Formula; Symmetry; Case; Method; Remark; Result; measured
ordered Ga2Si0.5Ge0.5S; I-4, tetragonal; -; DFT (PBEsol); doubtful; "relative permittivity εr (electronic contribution, averaged over directions) 12.70; long-wavelength refractive index n∞ averaged over polarisation directions 3.564"; -
CsLiZrF6; P312; -; DFT-LDA; -; "relative permittivity εr (electronic contribution, averaged over directions) 2.077; long-wavelength refractive index n∞ averaged over polarisation directions 1.441; double refraction (ne − no) -0.002"; -
ScZnPO; R-3m, rhombohedral; -; DFT (r2SCAN); doubtful; "relative permittivity εr (electronic contribution, averaged over directions) 9.357; long-wavelength refractive index n∞ averaged over polarisation directions 3.059"; -
BaSrCdF6; Imm2, orthorhombic; -; DFT-LDA; -; "relative permittivity εr (electronic contribution, averaged over directions) 2.534; long-wavelength refractive index n∞ averaged over polarisation directions 1.592"; -
ZnS; P63mc; -; r2SCAN+D3(BJ); -; "relative permittivity εr (electronic contribution, averaged over directions) 5.425; long-wavelength refractive index n∞ averaged over polarisation directions 2.329; double refraction (ne − no) 0.003"; "ZnS (F-43m): refractive index = 2.2653 (at 2000 nm, minimum deviation in a prism); ZnS (phase not stated): electronic permittivity = 5.13; ZnS (wurtzite, P63mc): size of the birefringence = 0.02"
InWN3; P21/m, monoclinic; -; DFT (r2SCAN); doubtful: the cell may not be fully relaxed; relative permittivity εr (electronic contribution, averaged over directions) 7.529; -
Bi2O2Se; Immm, orthorhombic; -; DFT (PBEsol); doubtful; "relative permittivity εr (electronic contribution, averaged over directions) 10.18; long-wavelength refractive index n∞ averaged over polarisation directions 3.191"; Bi2O2Se (I4/mmm): electronic permittivity = 13.3 (single crystal, in the basal plane, infrared reflectivity fit)
ordered Zr1.5Ti0.5N2O; Cm, monoclinic; -; DFT (PBEsol); doubtful; "relative permittivity εr (electronic contribution, averaged over directions) 9.123; long-wavelength refractive index n∞ averaged over polarisation directions 3.020"; -
ordered RhAsSe0.75S0.25; R3, rhombohedral; -; DFT (PBEsol); -; "relative permittivity εr (electronic contribution, averaged over directions) 20.57; long-wavelength refractive index n∞ averaged over polarisation directions 4.536"; -
alpha-Si3N4; -; -; GAM; -; "relative permittivity εr (electronic contribution, averaged over directions) 4.107; long-wavelength refractive index n∞ averaged over polarisation directions 2.027; double refraction (ne − no) -0.013"; "refractive index = 2.1 (α, single crystal); Si3N4 (P63/m): electronic permittivity = 4"
CsZnSbBr4Cl2; C2, monoclinic; -; DFT (PBEsol); -; "relative permittivity εr (electronic contribution, averaged over directions) 3.588; long-wavelength refractive index n∞ averaged over polarisation directions 1.894"; -
CsNa2As; Fm-3m, cubic; -; DFT (PBEsol); doubtful; "relative permittivity εr (electronic contribution, averaged over directions) 10.12; long-wavelength refractive index n∞ averaged over polarisation directions 3.182"; -
ordered Mg0.25Zn0.25Cd0.5Te; Pm, monoclinic; -; DFT (PBEsol); doubtful: the k-mesh, or the interpolation on it, may be too coarse; relative permittivity εr (electronic contribution, averaged over directions) 8.075; -
FrInO2; I-42d, tetragonal; uniaxial [100] strain of +2%; r2SCAN+D3(BJ)-ATM; -; "relative permittivity εr (electronic contribution, averaged over directions) 3.737; long-wavelength refractive index n∞ averaged over polarisation directions 1.933"; -
Mg4ZnCdSe6; P1, triclinic; -; DFT (PBEsol); -; "relative permittivity εr (electronic contribution, averaged over directions) 5.498; long-wavelength refractive index n∞ averaged over polarisation directions 2.345"; -
moganite (SiO2); -; -; AK13; -; "relative permittivity εr (electronic contribution, averaged over directions) 2.251; long-wavelength refractive index n∞ averaged over polarisation directions 1.500"; "SiO2 (amorphous): refractive index = 1.46 (infrared); SiO2 (phase not stated): electronic permittivity = 2.3 (square of refractive index)"
ordered In0.4Ga0.4Al0.2N; I-4m2, tetragonal; -; DFT (PBEsol); doubtful; "relative permittivity εr (electronic contribution, averaged over directions) 6.883; lattice thermal conductivity (κxx + κyy + κzz)/3 at 300 K 74.76 W m-1 K-1; 300 K lattice thermal conductivity (LTC) transverse to the c axis 90.31 W m-1 K-1; average lattice thermal conductivity of the isotopically pure crystal at 300 K 78.36 W m-1 K-1; long-wavelength refractive index n∞ averaged over polarisation directions 2.623"; -
SrTa2O6; P-31m, trigonal; -; DFT (r2SCAN); -; "relative permittivity εr (electronic contribution, averaged over directions) 3.766; long-wavelength refractive index n∞ averaged over polarisation directions 1.941; double refraction (ne − no) -0.300"; -
FrLuO2; P63/mmc; -; SG4; -; "relative permittivity εr (electronic contribution, averaged over directions) 4.629; long-wavelength refractive index n∞ averaged over polarisation directions 2.152; double refraction (ne − no) -0.065"; -
Fr2NaGaCl3F3; Fmm2; -; DFT (PBEsol); -; "relative permittivity εr (electronic contribution, averaged over directions) 2.734; long-wavelength refractive index n∞ averaged over polarisation directions 1.654"; -
K2Mg2SbP; P4mm; 1 + 1 superlattice; DFT (PBEsol); doubtful; "relative permittivity εr (electronic contribution, averaged over directions) 7.077; lattice thermal conductivity (κxx + κyy + κzz)/3 at 300 K 2.421 W m-1 K-1; 300 K lattice thermal conductivity (LTC) transverse to the c axis 3.035 W m-1 K-1; lattice thermal conductivity parallel to c (300 K) 1.193 W m-1 K-1; average lattice thermal conductivity of the isotopically pure crystal at 300 K 2.449 W m-1 K-1; long-wavelength refractive index n∞ averaged over polarisation directions 2.660"; -
La2YScO6; R3, rhombohedral; -; DFT (r2SCAN); -; "relative permittivity εr (electronic contribution, averaged over directions) 4.227; long-wavelength refractive index n∞ averaged over polarisation directions 2.056; double refraction (ne − no) -0.047"; -
AgLiSn2Br6; R3, rhombohedral; -; DFT-LDA; doubtful; "relative permittivity εr (electronic contribution, averaged over directions) 4.737; long-wavelength refractive index n∞ averaged over polarisation directions 2.176; double refraction (ne − no) -0.036"; -
Au3Al2RhS6; C2/m, monoclinic; -; DFT (r2SCAN); -; "relative permittivity εr (electronic contribution, averaged over directions) 8.709; long-wavelength refractive index n∞ averaged over polarisation directions 2.951"; -